Task: estimate the PBE+D3(BJ) result for a neutral Sn vacancy defect (site 2 of 2) in tin monocarbide (P63mc, #186) (32-atom cell) (remark: doubtful: the cell isn't fully relaxed).
Answer: net spin magnetization integrated over the cell 0.046 Bohr magnetons and maximum local spin moment 0.009 Bohr magnetons

Task: estimate the r²SCAN+rVV10 result for a neutral Cu vacancy defect (site 2 of 3) in Cu5NiSn2 (Pmm2, #25) (32-atom cell, from the pure elements) (remark: doubtful: it includes the strain energy of another functional's geometry).
Answer: defect formation enthalpy ΔHf 0.70 eV

Task: estimate the PW91 result for a (001) thin film of cobalt metal (about 12 Å thick).
Answer: DOS near EF (about ±0.2 eV) 1.246 states/eV per atom, spin polarisation near the Fermi level -75.83 % and maximum local spin moment 1.814 Bohr magnetons

Task: estimate the DFT (r2SCAN) result for TiGeSi2O8 (C2, #5) (remark: doubtful: the cell and its end members may not have kept one structure).
Answer: ΔE_mix vs. C2221 GeSiO4 and C2221 TiSiO4 9.946 meV atom⁻¹

Q: What does PBEsol+D3(BJ) give for the (100) surface of RbAuS (Cmcm) (13.2 Å film)?
A: The CBM depth below vacuum is 2.48 eV.

Q: What does DFT-PBE give for a (001)-oriented fcc palladium surface (5.9 Å film)?
A: The work function is 5.12 eV.
Experiment gives Pd (Fm-3m) a work function of 4.99 eV (Richardson value, thermionic emission).

Q: What does MACE-MPA-0 (machine-learned potential) give for the (100) surface of CeCu2Ge2 (I4/mmm) (6.2 Å film)?
A: The surface energy γ is 1.29 J/m^2.

Q: What does PBE+D3 give for Li2Ag2Sn2Sb3As (Fmm2, #42)?
A: The computed electronic band gap is 0.00 eV.

Task: estimate the DFT-PBEsol result for ordered Hf0.5Ti0.5O2 (I41/amd, #141).
Answer: lattice parameter a 6.754 angstrom, c-axis lattice parameter 6.337 angstrom, density 6.672 g/cm3, avg. NN distance rNN 1.846 angstrom and minimum nearest-neighbour distance 1.796 angstrom
Experimentally, Hf0.5Ti0.5O2 (Pbcn) has a density of 7.21 g/cm³.

Q: What does DFT-PBEsol give for a (10-10)-oriented Ti3CN2 surface (P-3m1, #164) (5.2 Å film)?
A: The DOS near EF (about ±0.2 eV) is 0.508 states/eV per atom.

Task: estimate the DFT (r2SCAN) result for a (010)-oriented CaZrCo4Si4 surface (C2/m, #12) (7.6 Å film) (remark: doubtful: it includes the strain energy of another functional's geometry).
Answer: surface energy γ 2.32 J/m^2

Q: What does DFT-PBEsol give for PbSn3O8 (Cmmm, #65)?
A: The average volume per atom is 12.7 Å³ per atom.

Task: estimate the DFT-PBEsol result for an atomically thin sheet of diantimony tritelluride.
Answer: E_f -0.04 eV/atom

Q: What does hybrid DFT (HSE06) give for the (100) surface of LiGaO2 (Pna21) (8.1 Å film)?
A: The valence band maximum below the vacuum level is 6.83 eV.

Task: estimate the r²SCAN+D4 result for the (100) surface of SrCdSi3 (I4mm) (4.6 Å film).
Answer: work function 3.99 eV

Q: What does EAM (force field) give for Co3Cu (P-6m2)?
A: The GH is 64.02 GPa, the E_Hill is 170.0 GPa, the c11 is 251.4 GPa, the c12 is 139.8 GPa, the c13 is 96.53 GPa and the c33 is 308.5 GPa.

Task: estimate the DFT-PBE result for KMnS2 (C2/c, #15).
Answer: minimum nearest-neighbour distance 2.188 angstrom

Q: What does DFT-PBE give for ScBi3O4Se2 (Amm2, #38) (remark: doubtful: the cell and its end members may not have kept one structure)?
A: The ΔE_mix vs. I4/mmm Bi2O2Se and I4/mmm Sc2O2Se is 25.94 meV atom⁻¹.

Q: What does DFT (r2SCAN) give for tetragonal iron hemiboride (I4/mcm, #140)?
A: The DOS near EF (about ±0.4 eV) is 0.469 states/eV per atom, the spin polarisation near the Fermi level is -39.78 % and the maximum local spin moment is 2.417 Bohr magnetons.
In experiments on it, the ordered moment is 1.9 μB (tetragonal CuAl2-type, for Fe).

Task: estimate the Stillinger-Weber (force field) result for Cd2Zn6SeS5Te2 (Cmm2).
Answer: incompressibility 80 GPa

Q: What does WC give for Cs2TiPCl (P-6m2, #187)?
A: The magnetization M is 0.38 μB/atom.

Q: What does DFT (r2SCAN) give for a (001) thin film of molybdenum digermanide (about 12 Å thick, with As for the outermost Ge)?
A: The DOS near EF (about ±0.2 eV) is 0.755 states/eV per atom.

Q: What does DFT-PBEsol give for InGaS3 (Cm, #8)?
A: The harmonic mean of the directional hole effective masses is 1.201 m₀.

Q: What does DFT-PBE give for a neutral Se vacancy defect (next to 1 Ta and 2 W) in a sheet of TaWSe4 (36-atom cell)?
A: The work function is 5.27 eV.

Task: estimate the DFT (LDA) result for Ti2CO (R-3m, #166) (remark: without LO-TO splitting).
Answer: highest phonon wavenumber at q = 0 (without LO–TO splitting) 713 cm-1

Task: estimate the hybrid DFT (HSE06) result for a (100)-oriented CuIn2PS2 surface (I-4m2, #119) (8.0 Å film).
Answer: valence band maximum below the vacuum level 5.18 eV

Task: estimate the revPBE result for a (001)-oriented V2NbTa2C5 surface (Immm, #71) (23.0 Å film).
Answer: DOS near EF (about ±0.2 eV) 0.519 states/eV per atom

Task: estimate the DFT-PBE result for Na2InAgH4O4 (I-42m, #121).
Answer: harmonic mean of the directional hole effective masses 0.255 m₀

Task: estimate the DFT-PBE result for a (11-20)-oriented ordered Ta0.5Nb0.5C surface (P-6m2, #187) (9.2 Å film).
Answer: DOS near EF (about ±0.2 eV) 0.550 states/eV per atom

Task: estimate the vdW-DF-C09 result for the (11-20) surface of delta-WN (P-6m2) (8.5 Å film).
Answer: work function 4.35 eV
Experiment gives WN (phase not stated) a work function of 5 eV.

Q: What does optB88-vdW give for a (11-20)-oriented ordered AlP0.6Sb0.4 surface (R3m, #160) (8.2 Å film)?
A: The valence band maximum below the vacuum level is 5.14 eV.

Q: What does HSE06@PBE give for a (11-20) film of CdZnS2 (about 8 Å thick (on the ordered crystal's own axes), with Te for the outermost S)?
A: The valence band maximum below the vacuum level is 6.46 eV.